According to r²SCAN, Ir-site Ni (Ni(Ir)) (site 1 of 2) in zirconium molybdenum iridium silicide ZrMoIr₂Si₂ (Pmn2₁) (1 in 8) has a density of states within about 0.4 eV of the Fermi level of 0.474 states/eV per atom.

According to PET-OMat-S (machine-learned potential), a (001) slab of cobalt tungsten phosphide CoWP (Pnma) (13.4 Å film) has a surface energy of 2.3 J/m².

According to PW91, the (001) surface of brezinaite (Cr3S4) (C2/m) (16.2 Å film) has a theoretical band gap of 0.0 eV.

At the PBE level, WGeSi(010) surface (Cmcm) (16.1 Å film) shows a mean distance to the nearest neighbour of 2.617 Å, a distance between the film's outermost nuclei of 15.35 Å and a shortest distance between two atoms of 2.486 Å.

At the PBE level, Ga₂PAs(112̄0) surface (P3m1) (7.9 Å film) shows an ionization potential of 5.3 eV.

According to PBE, W₂GeSi₃ (Amm2) (remark: doubtful) has a density of states within about 0.2 eV of the Fermi level of 0.129 states/eV per atom.

According to MACE-MPA-0 (machine-learned potential), CoAuGeSi (Pmn2₁) has a volume of 15 Å³ per atom.

According to LDA, a neutral vacancy on the As sublattice (V(As)) in In₂PAs (P4̄m2) (32-atom cell, from the pure elements) has a defect formation energy of 2.5 eV.

At the PBEsol+D3(BJ) level, In₅PAsSb₃(112̄0) surface (R3m) (8.9 Å film) shows an electron affinity of 3.8 eV.

At the PBEsol level, intermetallic Al₃Ni₂(101̄1) surface (R3̄m) (9.5 Å film) shows a surface energy of 1.6 J/m².

At the LDA level, a neutral vacancy on the Tl sublattice (V(Tl)) in thallium chloride TlCl (Fm3̄m) (32-atom cell, Cl-rich) (remark: doubtful: it includes the strain energy of another functional's geometry) shows a defect formation energy of 0.3 eV.

At the PBE+D3(BJ) level, S-site Br (Br(S)) (site 1 of 3) in HfZrS₃Se (P3m1) (1 in 12) shows a lattice constant a of 3.638 Å, a lattice constant c of 11.79 Å, a mean distance from the doped site to its 3 nearest neighbours of 2.778 Å and a change in volume per atom of 0.958 %.

According to PBE, a (010) slab of gallium aluminum nitride Ga₃AlN₄ (Cm) (6.3 Å film) has an electron affinity of 3.6 eV.

According to PBEsol, Cd₂P₃I(001) surface (C2/c) (14.7 Å film) has a surface energy of 0.7 J/m².

At the PBE+D3 level, CdHgSTe(112̄0) surface (R3m) (8.7 Å film) (remark: doubtful: it includes the strain energy of another functional's geometry) shows a surface energy of 0.3 J/m².

According to r²SCAN, a neutral Ga vacancy in spinel ZnGa2O4 (Fd-3m) (28-atom cell) has a mean outward shift of the defect site's first shell of neighbours of 0.180 Å and a largest shift of a host atom of 0.204 Å.

According to r²SCAN, ilmenite-type MgSnO₃(0001) surface (18.6 Å film) has an electron affinity of 2.6 eV.

According to HSE06, P-site Ge (Ge(P)) in Al₂NP (R3m) (7.69% Ge) (remark: doubtful) has a net spin moment of the cell of 1 μB.

At the PBE level, a (110)-cut slab of zirconium sulfide ZrS (about 8 Å thick, with Te for the outermost S) shows a density of states within about 0.2 eV of the Fermi level of 0.843 states/eV per atom.

At the PBEsol level, BaCO₃ (C2/m) shows a volume of 15 Å³ per atom. As measured, BaCO3 (Pnma) has a volume of 15.23 Å³/atom (298 K, diffraction).

At the r2SCAN+SOC level, the thorium cobalt silicide ThCoSi₃ (I4mm) shows a density of states within about 0.4 eV of the Fermi level of 0.325 states/eV per atom.

According to PBEsol, a (010)-cut slab of platinum germanide PtGe₂ (about 12 Å thick) has a density of states within about 0.2 eV of the Fermi level of 0.438 states/eV per atom.

According to HSE06+D3(BJ), the indium gallium arsenide InGaAs₂ (P1) has a theoretical widest gap near the Fermi level of 0.558 eV and a theoretical gap between filled and empty levels of 0.558 eV. Experimentally, Ga0.5In0.5As (alloy) has a band gap of 0.8 eV (polycrystal, 100 K, direct, n = 5e16 to 2.5e18 cm-3, photoconductivity).

At the PBE+D3(BJ) level, S-site P (P(S)) (site 1 of 4) in WMoS₂Se₂ (P3m1) (1 in 12) shows a lattice constant a of 3.219 Å, a lattice constant c of 24.67 Å, a mean distance from the doped site to its 3 nearest neighbours of 2.403 Å and a change in volume per atom of -0.456 %.